DFT results

At the PBE level, Ga2In2SeTe3 (Fmm2) shows a cell volume per atom of 30.3 A^3/atom.
At the SCC-DFTB (tight binding) level, R8 Si (R-3) shows a theoretical Eg^dir of 0.825 eV. As measured, Si (phase not stated) has a smallest direct gap of 3.4 eV (4.2 K, at the Γ point).
According to Vashishta (force field), wurtzite InP (P63mc) (uniaxial strain ε = +1.5% along [0001]) has a lowest zone-centre optic mode frequency (negative when imaginary) of 77.12 1/cm.
According to HSE06@PBE, SnHfGe2O8 (Cmm2) (biaxially strained by +2.25% in the (001) plane) has a theoretical band-gap energy of 3.36 eV.
At the PBE level, Ta2WC3 (P-3m1) shows a formation energy of -0.35 eV atom⁻¹.
According to MACE-MPA-0 (machine-learned potential), Ti2Al3C4 (P63/mmc) has a formation energy of -0.44 eV atom⁻¹.
According to PBE, Mn4AuZn3 (P4/mmm) (+1% uniaxial strain along [100]) has a density of electronic states g(E) within roughly 0.2 eV on either side of the Fermi level of 0.616 states/eV per atom, a spin polarisation in the vicinity of the Fermi level of -33.86 %, a largest atomic spin magnetic moment of 3.630 μB, a strain energy of 0.118 meV per atom and a tension-positive uniaxial stress of 0.184 GPa.
According to rSCAN, Ba2ScTaO6 (P4/mmm) (+1.5% uniaxial strain along [100], other dimensions held) has a strain energy of 2.769 meV per atom and a tension-positive uniaxial stress of 4.590 GPa.
According to PBE, CoMnLi2As2 (P-4m2) (uniaxial strain ε = -1.6% along [100]) (remark: doubtful) has a net magnetic moment μ of 0.31 Bohr magnetons per atom.
According to PBE, SnGe3Si2N8 (Pm) (biaxially strained by +1% in the (001) plane) has a cell volume per atom of 12.8 A^3/atom.
According to r2SCAN, Zn5SSe2Te2 (Imm2) has a CBM effective mass of 0.13 mₑ.
At the SevenNet-l3i5+D3(BJ) (machine-learned potential) level, InZnScO4 (R3m) shows a cell volume per atom of 12.8 A^3/atom.
At the PET-OMAD-S (machine-learned potential) level, CsLaS2 (R-3m) (+3% biaxial strain in the (0001) plane) shows a cell volume per atom of 32.7 A^3/atom.
At the SevenNet-0 (machine-learned potential) level, AuCoMg (Amm2) shows a lowest zone-centre optic mode frequency (negative when imaginary) of 72.89 1/cm.
According to LDA, Ti2HfPb3O9 (Cm) has a D_calc of 9.154 g/cm^3, an average nearest-neighbor distance of 2.005 Å, a unit-cell edge length a of 9.866 Å, a lattice constant b of 5.563 Å, a unit cell dimension c of 6.874 Å and an angle between the a and c axes of the conventional cell of 91.23 °.
According to PET-OMat-S (machine-learned potential), AlCu2Ni (P2/m) has a cell volume per atom of 12.0 A^3/atom.
At the r2SCAN level, t-NbLaO4 (biaxially strained by +0.5% in the (001) plane) shows a theoretical Eg^dir of 4.734 eV. Measurements on NbLaO4 (C2/c) find an optical gap of 4.35 eV (from a fit that allows for excitons, at an unstated temperature, by diffuse reflectance, on a powder).
According to PBEsol, Zr4CN3 (R-3m) (biaxially strained by -1.2% in the (0001) plane) has a density of electronic states g(E) within roughly 0.2 eV on either side of the Fermi level of 0.285 states/eV per atom, a strain energy of 5.549 meV per atom and a ⟨σ∥⟩ (tension positive) of -6.099 GPa.
At the PBEsol level, ordered Ge0.5Si0.5O2 (P21) ((001) biaxial strain, ε∥ = +3%, ε⊥ = 0) shows a direction-averaged hole mass mh (harmonic mean) of 2.511 mₑ.
At the PBE level, ordered AuCl0.5Br0.5 (I41md) shows a cell volume per atom of 30.2 A^3/atom.
According to PET-OMat-S (machine-learned potential), InAg (P4/mmm) (biaxially strained by +1.2% in the (001) plane) has a lowest zone-centre optic mode frequency (negative when imaginary) of 70.58 1/cm.
At the r2SCAN level, Pb2CGe (P-6m2) shows a density of electronic states g(E) within roughly 0.2 eV on either side of the Fermi level of 0.819 states/eV per atom.
At the PET-OMAD-S (machine-learned potential) level, BaSrHfSnO6 (Pmmm) (+0.8% uniaxial strain along [010]) shows a cell volume per atom of 13.9 A^3/atom.
At the PBEsol level, Sn2CO (R-3m) shows a D_calc of 7.613 g/cm^3, an average nearest-neighbor distance of 2.416 Å, a unit-cell edge length a of 3.456 Å, a unit cell dimension c of 16.79 Å and an average distance from the Sn site to its 6 nearest neighbors of 2.438 Å.
At the PBE level, a 2D sheet of BSb shows a conduction band minimum below the vacuum level of 4.18 eV.
According to PBEsol, Sn2Ge2SSe3 (R-3m) has a unit-cell edge length a of 4.014 Å, a unit cell dimension c of 39.70 Å, a D_calc of 5.861 g/cm^3, an average nearest-neighbor distance of 2.822 Å, a shortest center-to-vertex distance in the Se coordination polyhedron of 2.795 Å and a longest Se–X distance (X = first-shell neighbor) of 2.946 Å.
At the PBE+D3(BJ) level, ordered Mo2Se0.75Te0.25 (P3m1) shows a density of electronic states g(E) within roughly 0.4 eV on either side of the Fermi level of 0.796 states/eV per atom.
According to PBEsol, BaS2 (C2/c) has a unit-cell edge length a of 9.103 Å, a lattice constant b of 4.697 Å, a unit cell dimension c of 8.965 Å, a D_calc of 3.948 g/cm^3, an average nearest-neighbor distance of 2.445 Å and an angle between the a and c axes of the conventional cell of 117.9 °. Experiment gives it a = 9.299, b = 4.736, c = 8.993 Å (diffraction, on the paper's own axes) and a density of 3.84 g/cm³ (YbS2 type, single crystal, X-ray density, X-ray diffraction).
According to PBE+D3(BJ), ordered GaTe0.5Se0.5 (R3m) (remark: without LO-TO splitting) has a highest-frequency Γ mode without LO–TO splitting of 293 1/cm.
At the PW91 level, a sheet of BiSb3Te6 shows a conduction band minimum below the vacuum level of 4.31 eV.
At the HSE06 level, TaScO4 (P21) (biaxially strained by +4.5% in the (100) plane) shows a theoretical Eg^dir of 4.661 eV.
According to PW91, a 2D sheet of Zn2NCl (remark: doubtful) has a valence band maximum below the vacuum level of 4.11 eV.